Calculated properties

Formula  Space group  System  Method  Remark  Result  experiment
ScZrCoSi2 (scandium zirconium cobalt silicide)  C2/m  -  N12  -  DOS within ~0.2 eV of E_F 0.596 states/eV per atom  -
LaAg2InO2Se2  P4mm  on the lattice of LaAg2BiO2Se2  r²SCAN  -  calculated band gap E_g 0.00 eV  -
intermetallic Ti2MnFe  Pm-3m  -  r²SCAN  doubtful  DOS within ~0.4 eV of E_F 0.616 states/eV per atom; spin polarisation of the electronic states near the Fermi level -59.11 %; shear modulus (VRH average) 82.07 GPa; E_VRH 183.0 GPa; frequency of the highest optical mode at Γ in the computed cell 312.4 cm⁻¹; largest atomic spin magnetic moment 1.963 μB  -
K2Ti4O9 (potassium titanium oxide)  C2/m  under 16 GPa  GGA-PBEsol  -  calculated minimum direct band gap 3.167 eV  K2Ti4O9 (C2/m) at ambient pressure: band gap 3.54 eV (optical absorption edge)
HgSnSTe  R3m  -  SevenNet-l3i5 (machine-learned potential)  without LO-TO splitting  maximum zone-center phonon frequency (no LO-TO splitting) 216 cm⁻¹  -
SrMg2Cd6  Immm  -  MACE-MPA-0 (machine-learned potential)  -  shear modulus (VRH average) 15.28 GPa; E_VRH 39.49 GPa; ν_H 0.292; longitudinal sound velocity v_l (polycrystalline) 2.959 km/s; transverse elastic wave velocity in the polycrystal 1.603 km/s; Debye temperature Θ_D from the average sound velocity 181.8 K  -
Ba2SrCaTe4 (barium strontium calcium telluride)  P2/m  -  HSE06  -  calculated minimum direct band gap 2.283 eV; directional harmonic mean hole mass ⟨1/m_h*⟩⁻¹ 0.401 mₑ  -
SnGe5SeTe5  Cm  under uniaxial strain of +1.5% in the [001] direction  mBJ  -  calculated minimum direct band gap 0.830 eV  -
MnZnGa4O8  F-43m  -  TASK  -  largest atomic spin magnetic moment 4.556 μB  -
TiSn2NbSe3S5  Pm  -  rev-vdW-DF2  -  DOS within ~0.4 eV of E_F 0.304 states/eV per atom  -
tetragonal CaTiO3 perovskite  -  -  r²SCAN  -  atomic volume 11.2 Å3/atom  volume 11.76 Å³/atom (298 K, diffraction)
IrPtNi4Si6 (iridium platinum nickel silicide)  Pmm2  -  HSE06  doubtful: it includes the strain energy of another functional's geometry  E_form -0.56 eV per atom  -
In2AsSb2P5  I-4m2  -  LDA  -  DOS within ~0.2 eV of E_F 0.347 states/eV per atom  -
intermetallic CaIrPb2  Cmcm  biaxially strained by -2% in the (001) plane  PET-OMAD-S (machine-learned potential)  -  E_strained − E_unstrained 4.897 meV atom⁻¹; average in-plane normal stress (+ tensile, − compressive) -1.736 GPa  -
Au2CuPbS4 (gold copper lead sulfide)  I-42m  -  HSE06  -  DOS within ~0.2 eV of E_F 0.429 states/eV per atom  -
intermetallic Sc6Ru4CuAu  I4/mmm  -  r²SCAN  -  atomic volume 17.0 Å3/atom  -
Pt6GaGe (platinum gallium germanide)  I-42m  biaxially strained by -0.8% in the (001) plane  HISS+SOC  -  DOS within ~0.2 eV of E_F 0.438 states/eV per atom  -
intermetallic AuAl  P21/m  -  HISS  -  DOS within ~0.2 eV of E_F 0.179 states/eV per atom  -
BaPd2Ga  R-3m  -1% biaxial strain in the (0001) plane  GGA-PBEsol  -  DOS within ~0.2 eV of E_F 0.464 states/eV per atom; ⟨v_F⟩ 5.056 10⁵ m/s; E_strained − E_unstrained 2.106 meV atom⁻¹; average in-plane normal stress (+ tensile, − compressive) -1.352 GPa  -
KUO3 (potassium uranium oxide)  Pm-3m  -  LDA  -  largest atomic spin magnetic moment 0.937 μB  ordered moment 0.2 μB (for U, low-temperature neutron powder diffraction)
Sc4S (scandium sulfide)  Cmce  -  r²SCAN  -  ρ 3.026 g/cc; average nearest-neighbor distance 2.508 angstrom; unit-cell parameter a 6.891 angstrom; unit-cell edge length b 12.19 angstrom; length of lattice vector c 5.537 angstrom; mean distance between the sulfur site and the 6 closest atoms 2.506 angstrom  -
Pb3ZrTiSnO9  Cm  biaxially strained by -1.5% in the (010) plane  r²SCAN  -  longest Sn bond length in the first coordination shell 2.095 angstrom; perpendicular strain ε_⊥ along the (010) normal 1.019 %  -
LuI3 (lutetium iodide)  P63/m  -  HSE06+D3  -  atomic volume 46.7 Å3/atom  -
C12H12O4  C2/m  at 3 GPa  r2SCAN+D3(BJ)  without LO-TO splitting  maximum zone-center phonon frequency (no LO-TO splitting) 3237 cm⁻¹  -